DFT results

crystal  space group  case  functional  result  experiment
W<sub>4</sub>S<sub>5</sub>Se<sub>3</sub>  Pm  vanadium on the W site (site 3 of 4), 25% V  PBEsol  computed largest spacing between adjacent energy levels near the Fermi level 0.626 eV; computed energy of the lowest unoccupied state relative to the highest occupied state 0.000 eV  -
KH<sub>2</sub>OBr<sub>3</sub>  Pc  -  PBEsol  computed largest spacing between adjacent energy levels near the Fermi level 2.401 eV; computed energy of the lowest unoccupied state relative to the highest occupied state 2.401 eV  -
Mg7ZnO8  Cmmm  -  PBE0@PBE  computed largest spacing between adjacent energy levels near the Fermi level 6.239 eV; computed energy of the lowest unoccupied state relative to the highest occupied state 6.239 eV  -
rhombohedral BiFeO3  R3c  -  HSEsol  computed largest spacing between adjacent energy levels near the Fermi level 3.439 eV; computed energy of the lowest unoccupied state relative to the highest occupied state 3.439 eV; highest spin moment of any atom 3.916 μ_B  ordered moment = 4.11 μB (rhombohedrally distorted perovskite, single crystal, for Fe)
TiSiN<sub>2</sub>O  P2<sub>1</sub>  Sc on the Ti site (Sc<sub>Ti</sub>), 25% Sc  RPBE  computed largest spacing between adjacent energy levels near the Fermi level 2.546 eV; computed energy of the lowest unoccupied state relative to the highest occupied state 0.000 eV  -
InAs  P3m1  under +2% of biaxial strain in the (0001) plane  HSE06  computed largest spacing between adjacent energy levels near the Fermi level 0.406 eV; computed energy of the lowest unoccupied state relative to the highest occupied state 0.406 eV  unstrained InAs (zincblende, F-43m): band gap = 0.35 eV (300 K)
BZO (BaZrO<sub>3</sub>)  Cmmm  neutral Ba-on-Zr antisite (Ba<sub>Zr</sub>), under +0.8% of biaxial strain in the (110) plane, 30-atom cell  HSE06@PBE  computed largest spacing between adjacent energy levels near the Fermi level 5.175 eV; computed energy of the lowest unoccupied state relative to the highest occupied state 5.175 eV  undoped BaZrO3 (perovskite, Pm-3m): band gap = 5.0 eV (powder, optical spectroscopy)
GaAl2AsSb2  P1  -  r²SCAN  computed largest spacing between adjacent energy levels near the Fermi level 0.486 eV; computed energy of the lowest unoccupied state relative to the highest occupied state 0.486 eV  -
SiC  P3m1  -  GFN1-xTB (tight binding)  computed largest spacing between adjacent energy levels near the Fermi level 2.232 eV; computed energy of the lowest unoccupied state relative to the highest occupied state 2.232 eV  SiC (4H, P63mc): band gap = 3.26 eV (indirect)
In<sub>3</sub>Al<sub>2</sub>As<sub>5</sub>  R3m  -  r2SCAN+rVV10  computed largest spacing between adjacent energy levels near the Fermi level 0.757 eV; computed energy of the lowest unoccupied state relative to the highest occupied state 0.757 eV  -
lithium hydrogen sulfide (LiHS)  Pmc2<sub>1</sub>  -  HSE06@PBE  computed largest spacing between adjacent energy levels near the Fermi level 4.622 eV; computed energy of the lowest unoccupied state relative to the highest occupied state 4.622 eV  -
SnGeO<sub>2</sub>  P4/nmm  neutral O self-interstitial (O<sub>i</sub>), 32-atom cell  LDA  computed largest spacing between adjacent energy levels near the Fermi level 0.963 eV; computed energy of the lowest unoccupied state relative to the highest occupied state 0.963 eV  -
γ-lithium aluminum oxide  -  neutral Al vacancy (V<sub>Al</sub>), 32-atom cell  HSE06@PBE  computed largest spacing between adjacent energy levels near the Fermi level 4.082 eV; computed energy of the lowest unoccupied state relative to the highest occupied state 1.260 eV; M<sub>tot</sub> per cell 3 μ_B; highest spin moment of any atom 0.372 μ_B  -
Hf<sub>3</sub>ZrO<sub>8</sub>  Amm2  -  PBE  computed largest spacing between adjacent energy levels near the Fermi level 4.487 eV; computed energy of the lowest unoccupied state relative to the highest occupied state 4.487 eV  -
aluminum nitride (AlN)  Fm-3m  Se on the N site (Se<sub>N</sub>), 1 in 16  PBEsol  computed largest spacing between adjacent energy levels near the Fermi level 2.940 eV; computed energy of the lowest unoccupied state relative to the highest occupied state 0.000 eV  undoped AlN (2H, P63mc): band gap = 6.2 eV (300 K)
BeZnSe<sub>2</sub>  R3m  neutral Zn vacancy (V<sub>Zn</sub>), 28-atom cell  PBEsol  computed largest spacing between adjacent energy levels near the Fermi level 2.206 eV; computed energy of the lowest unoccupied state relative to the highest occupied state 0.000 eV  -